Simulation summary

- trigonal F6 Li1 Ti1 Tl1 (P312, #149): DFT-r2SCAN (remark: without LO-TO splitting) top zone-centre optical mode 597 cm-1
- tetragonal Cu1 Ge3 La1 (I4mm, #107): DFT-r2SCAN formation energy -0.44 eV atom⁻¹
- TaPt (P4/nmm), -3% biaxial strain in the (100) plane: r2SCAN+D3(BJ) near-Fermi-level density of states (DOS, window half-width ≈ 0.2 eV) 0.473 states/eV per atom, Fermi velocity averaged over the Fermi surface 5.577 10⁵ m/s, elastic strain energy 24.06 meV per atom, average in-plane stress (σxx + σyy)/2 (tensile > 0) -7.620 GPa
- monoclinic Mg1 Mn5 S1 Se5 (Cm, #8): DFT-r2SCAN (remark: not the ground state) average volume per atom 20.0 Å^3/atom
- tetragonal Al1 As1 O4 (I4_1/amd, #141): MACE-MPA-0 (machine-learned potential) average volume per atom 10.2 Å^3/atom [lab value: Al1 As1 O4 (P3121): volume = 13.61 Å³/atom (173 K, diffraction)]
- cubic C4 Hf3 Ti1 (Pm-3m, #221): DFT-r2SCAN formation energy -1.07 eV atom⁻¹
- trigonal Mg2 O3 Sr1 (P-3m1, #164): DFT (LDA) bulk modulus B0 137 GPa
- monoclinic K2 Li2 O4 Th1 (C2/m, #12): DFT-HSE06 formation energy -2.35 eV atom⁻¹
- cubic Ag1 Mg2 Ni1 (Fm-3m, #225): MACE-MPA-0 (machine-learned potential) (remark: without LO-TO splitting) top zone-centre optical mode 250 cm-1
- tetragonal Nb1 Sb2 Sn2 Zr1 (P4mm, #99), same cell size and shape as ZrNbGe2Sb2: DFT-r2SCAN (remark: without LO-TO splitting) top zone-centre optical mode 279 cm-1
- cubic As1 Ba1 Hg1 K1 (F-43m, #216): DFT-HSE06 calculated band gap 1.15 eV
- tetragonal Ba2 Ca1 Eu1 Mg2 (I4/mmm, #139): DFT-PBEsol (remark: not the ground state) formation energy -0.02 eV atom⁻¹
- hexagonal C1 Si3 (P6_3mc, #186): HISS calculated band gap 0.00 eV
- orthorhombic Ge1 Mg2 O4 (Imma, #74): DFT-PBEsol bulk modulus B0 152 GPa [lab value: Ge1 Mg2 O4 (Pnma): bulk modulus = 120 GPa (Brillouin spectroscopy)]
- tetragonal Cu2 In1 Pd2 Sn1 (I4mm, #107), -0.8% (110) biaxial strain: DFT-HSE06 calculated band gap 0.00 eV
- monoclinic Ti1 Zn5 (P2/m, #10): HISS calculated band gap 0.00 eV
- rhombohedral Al1 Cu1 Te2 (R3m, #160), +3% strain applied along the [1-100] axis: PET-OMAD-S (machine-learned potential) average volume per atom 27.3 Å^3/atom
- tetragonal Ca4 Cs2 K1 Rb1 Sb4 (I4mm, #107): SCAN (remark: doubtful: it includes the strain energy of another functional's geometry) ΔE_mix vs. P4mm CsRbCa2Sb2 and P4mm CsKCa2Sb2 0.128 meV per atom
- cubic Pt1 Sn1 Zr1 (F-43m, #216), +3% strain along the [001] axis, no transverse cell relaxation: DFT-r2SCAN elastic strain energy 12.98 meV per atom, uniaxial stress (+ tensile, − compressive) 6.221 GPa
- monoclinic Mn1 P4 Ru1 (P2/m, #10): DFT-PBEsol mass density 5.686 g/cm³, mean NN distance 2.270 Å, a 5.066 Å, b 2.784 Å, c 5.796 Å, β (conventional cell) 90.47 degrees
- beta-Mg2V2O7, +0.8% strain applied along the [100] axis: DFT (LDA) calculated band gap 2.69 eV
- orthorhombic Ge4 Pb1 Sn1 (Imm2, #44), [010]–[100] shear strain: +4.5%: PET-OMAD-S (machine-learned potential) (remark: without LO-TO splitting) top zone-centre optical mode 260 cm-1
- BaCaZnTe3 (Cmcm), +6.75% shear strain between [001] and [100]: DFT-r2SCAN mean NN distance 2.880 Å, shortest center-to-vertex distance in the Zn coordination polyhedron 2.637 Å, first-shell Zn bond distance (max.) 2.774 Å
- hexagonal Rh3 Ta1 (P6_3/mmc, #194): DFT-PBEsol near-Fermi-level density of states (DOS, window half-width ≈ 0.2 eV) 0.629 states/eV per atom
- cubic Zr3N4, -0.5% (110) biaxial strain: PET-OMat-S (machine-learned potential) average volume per atom 11.1 Å^3/atom [lab value: unstrained Zr3N4 (I-43d): volume = 10.94 Å³/atom (diffraction)]
- tetragonal In1 Ta8 (I4/mmm, #139): DFT (LDA) calculated band gap 0.00 eV
- monoclinic H2CdO2: optB86b-vdW calculated band gap 1.67 eV [lab value: H2CdO2 (P-3m1): band gap = 4.45 eV (nanostructure, 40 nm, optical absorption)]
- rhombohedral Cd1 Pb3 Se2 Te2 (R3m, #160): DFT-r2SCAN average volume per atom 30.3 Å^3/atom
- orthorhombic Au1 Lu1 Pt1 Rh1 (Pmmm, #47): DFT-r2SCAN average volume per atom 16.9 Å^3/atom
- orthorhombic In3 La4 Pt1 (Pmm2, #25), same cell size and shape as La4NiIn3: DFT-PBEsol (remark: without LO-TO splitting) top zone-centre optical mode 159 cm-1
- tetragonal Cu4 Pt1 (I4/m, #87): EAM (force field) Hill shear modulus 55.84 GPa, polycrystalline Young's modulus (Hill) 149.5 GPa, elastic constant C11 218.8 GPa, elastic constant C12 115.6 GPa, elastic constant C13 134.3 GPa, elastic constant C33 185.9 GPa
- Cd3In2O6 (R3m): SevenNet-l3i5 (machine-learned potential) elastic constant C44 21.88 GPa, ν_VRH 0.399, longitudinal wave velocity of the polycrystalline aggregate 4.839 km s⁻¹, polycrystalline transverse sound velocity 1.986 km s⁻¹, Debye temperature from elastic wave velocities 267.9 K